At the r2SCAN+U level, Nb2MnO6 (space group No. 60) shows an elastic stiffness constant C11 of 221 GPa, an elastic stiffness constant C12 of 110 GPa, an elastic stiffness constant C13 of 125 GPa, an elastic stiffness constant C22 of 199 GPa, an elastic stiffness constant C23 of 92.7 GPa and an elastic stiffness constant C33 of 258 GPa.
According to r2SCAN, AuFe4Ti5 (space group No. 123) has a worst-axis ρ_0λ of 145 ×10⁻¹⁶ Ω m².
At the r2SCAN level, Zn3MgS4 (space group No. 121) shows a shear modulus μ of 30.5 GPa, an E of 80.4 GPa, a Poisson ratio of 0.32, a density ρ of 3.56 g cm⁻³, an incompressibility K of 73.3 GPa and a universal elastic anisotropy (A_U) of 0.94.
At the r2SCAN level, Pt2MoV (space group No. 65) shows an average on-site plus induced spin moment μ_s per V of 0.71 μB.
At the r2SCAN+rVV10 level, SrC4O4·3H2O (space group P-1) shows an elastic stiffness constant C24 of -3.8 GPa, an elastic stiffness constant C25 of 9.7 GPa, an elastic stiffness constant C26 of 5.6 GPa, an elastic stiffness constant C34 of 7.7 GPa, an elastic stiffness constant C35 of 23.6 GPa and an elastic stiffness constant C36 of 4.6 GPa.
According to r2SCAN+rVV10, Ni3Rb2Te4 (space group No. 69) has an average partial charge on rubidium by Bader partitioning of 0.78 e, an average partial charge on nickel by Bader partitioning of 0.04 e and an average partial charge on tellurium by Bader partitioning of -0.42 e.
According to r2SCAN, LaNi2SnSb (space group P4/nmm) has a number of electrons in occupied 5p states per Sb atom of 3.6 and an E_F-referenced center of mass of the occupied Sb 5p partial DOS of -3.61 eV.
At the r2SCAN level, shandite-type Tl2Pd3S2 (remark: metallic, and in good metals electrons carry most of the heat) shows an electron thermal conductivity k_e at 300 K (WF law) of 11 W/mK, a ratio of bulk to shear moduli (K/G) of 3.56, a speed of longitudinal sound waves of 3.00 km/s, a shear sound velocity of 1.36 km/s, an average sound velocity of 1.53 km/s, a Debye temperature θ_D of 167 K and an amorphous limit of the lattice thermal conductivity of 0.43 W/mK.
At the r2SCAN level, UO2Cl2 (space group No. 62) shows a K_0 of 28 GPa.
According to r2SCAN+rVV10, C8H9NO5S (space group P-1) has a volume of 9 A^3/atom. Experiment gives it a volume of 10.06 Å³/atom (130 K, diffraction).
At the r2SCAN shifted to the HSE06 gap level, Al2MnSe2S2 (space group No. 5) shows an optical absorption edge at 1 μm⁻¹ (direct transitions only) of 3.76 eV, a calculated offset of the absorption onset above the band gap of 0.21 eV, an optical absorption edge at 10 μm⁻¹ (direct transitions only) of 4.19 eV, an α_dir(589 nm) of 0.00 per μm and an ideal PCE at 0.5 μm absorber thickness (direct transitions only) of 0.4 %.
According to r2SCAN shifted to the HSE06 gap, MoWMg2N4 (space group No. 187) has a calculated offset of the absorption onset above the band gap of 1.26 eV, an optical absorption edge at 10 μm⁻¹ (direct transitions only) of 2.91 eV, an α_dir(589 nm) of 0.00 per μm and an ideal PCE at 0.5 μm absorber thickness (direct transitions only) of 5.8 %.
According to r2SCAN, Au3Pd4Ti2 (space group No. 12) has a real part of the dielectric function at 633 nm of 7.9 and an Im(ε) at 633 nm of 26.
According to r2SCAN, Li3YBi2 (space group P-3m1) has an average Bader volume per Li atom of 3.9 Å^3, an average Bader volume per Y atom of 18.2 Å^3 and an average Bader volume per Bi atom of 53.1 Å^3.
According to r2SCAN, NaCu3Te2 (space group R-3m) (remark: elastically unstable) has an elastic stiffness constant C11 of 43.4 GPa, an elastic stiffness constant C12 of 97.9 GPa, an elastic stiffness constant C13 of 19.5 GPa, an elastic stiffness constant C33 of 63.9 GPa, an elastic stiffness constant C44 of -0.5 GPa and an elastic stiffness constant C14 of -30.2 GPa.
At the r2SCAN level, W2B (space group No. 140) shows a perceptual lightness L* of 75, an a* (CIELAB colour) of 0.00, a colour coordinate b* of -1 and a metric chroma C*_ab of 1.